Bi2CaMg2 (P-3m1) was studied in PBE (remark: doubtful: it includes the strain energy of another functional's geometry), where its formation energy equals -0.5 eV/atom.

MoNbS2Se2 (P3m1) ((0001) plane strained biaxially by -1.6%) was studied in GFN1-xTB (tight binding), where its density of states within about 0.2 eV of the Fermi level equals 0.750 states/eV per atom, its energy relative to the unstrained cell equals 4.081 meV/atom and its mean in-plane stress, positive in tension equals -2.459 GPa.

A sheet of MoSeTe was studied in PET-OMat-S (machine-learned potential) (remark: without LO-TO splitting), where its highest zone-center phonon equals 314 cm-1.

Within PBEsol, TmNiBi (F-43m) is found to have a density of states within about 0.2 eV of the Fermi level of 3.256 states/eV per atom, a mean Fermi velocity of 0.656 10⁵ m/s, a spin polarisation near the Fermi level of -88.19 % and a largest spin moment on one atom of 1.462 μB.

AlBiCe2O6 (P4/mmm) was studied in MACE-MPA-0 (machine-learned potential), where its lowest optical phonon at the zone centre (negative if imaginary) equals -250.6 cm⁻¹.

Within PBEsol, BGa2P3 (Imm2) is found to have a computed smallest direct gap of 1.027 eV.

BaCaO6Zr2 (Pmm2) was studied in PBE, where its lowest optical phonon at the zone centre (negative if imaginary) equals 82.80 cm⁻¹, its mean electronic relative permittivity equals 4.573 and its long-wavelength refractive index (mean over directions) equals 2.138.

Within PBE, PbSnPSb (R3m) is found to have a lattice constant a of 4.839 Å, a lattice constant c of 19.83 Å, a density of 5.931 g/cm³ and a mean distance to the nearest neighbour of 2.776 Å.

Within PBEsol, copper chromium disulfide (CuCrS2) (R-3m) (uniaxial strain ∥ [0001]: -1%) is found to have a volume of 18 Å³/atom. Experimentally, unstrained CuCrS2 (R3m) has a volume of 16.20 Å³/atom (4 K, diffraction).

HfLa4O14Ti3 (R-3m) ((0001) plane strained biaxially by -1.2%) was studied in PBE, where its lattice constant a equals 7.381 Å, its lattice constant c equals 18.49 Å, its density equals 6.293 g/cm³, its mean distance to the nearest neighbour equals 2.078 Å, its shortest distance from O to its first shell of neighbours equals 1.985 Å and its longest distance from O to its first shell of neighbours equals 2.281 Å.

Within PBEsol, B11 AgTi (P4/nmm) (uniaxial strain ∥ [100]: +1.5%) is found to have a lattice constant c of 7.955 Å, a density of 7.753 g/cm³, a mean distance to the nearest neighbour of 2.822 Å, a shortest distance from Ti to its first shell of neighbours of 2.768 Å, a longest distance from Ti to its first shell of neighbours of 2.916 Å and a mean transverse strain of -0.433 %. Experiment gives unstrained AgTi (B11, P4/nmm) a = 2.9, c = 8.14 Å.

Within PBEsol, cesium peroxide (CsO) (Immm) (uniaxial strain ∥ [001]: +3%) is found to have a hole mass (harmonic mean over directions) of 1.534 m_e, an energy relative to the unstrained cell of 2.822 meV/atom and a uniaxial stress, positive in tension of 1.243 GPa.

Within PBEsol, SOD-magnesia is found to have a volume of 15 Å³/atom. Experimentally, MgO (Fm-3m) has a volume of 9.35 Å³/atom (300 K, diffraction).

Within LDA, germanium diselenide (GeSe2) (Fdd2) ((001) plane strained biaxially by +1.5%) is found to have a computed smallest direct gap of 1.332 eV. In the lab, unstrained GeSe2 (P21/c) shows a band gap of 2.5 eV (crystalline).

Within PBE, Fe7Ni (Im-3m) (uniaxial strain ∥ [110]: -3%) is found to have a density of 8.166 g/cm³, a mean distance to the nearest neighbour of 2.435 Å, a shortest distance from Fe to its first shell of neighbours of 2.435 Å, a longest distance from Fe to its first shell of neighbours of 2.482 Å and a mean transverse strain of 0.985 %.

hafnium orthosilicate (HfSiO4) (R-3m) was studied in PBEsol, where its formation energy equals -2.6 eV/atom. In the lab, HfSiO4 (I41/amd) shows a formation enthalpy of -2050 kJ/mol (powder, 298 K, drop solution calorimetry).